Calculations on CaBi2Te4 (R-3m) with r2SCAN+rVV10 yield a mean atomic volume of 34.4 Å^3/atom. With r²SCAN, we obtain for Y5Ge2O12 (C2/m) a mean atomic volume of 12.7 Å^3/atom. Calculations on Lu3CuO6 (P-1) with r2SCAN+U yield a mean atomic volume of 12.2 Å^3/atom. In experiments on TbCoSi2 (Cmcm), the volume is 16.27 Å³/atom (diffraction). Calculations on TbCoSi2 (Cmcm) with r²SCAN yield a mean atomic volume of 16.1 Å^3/atom.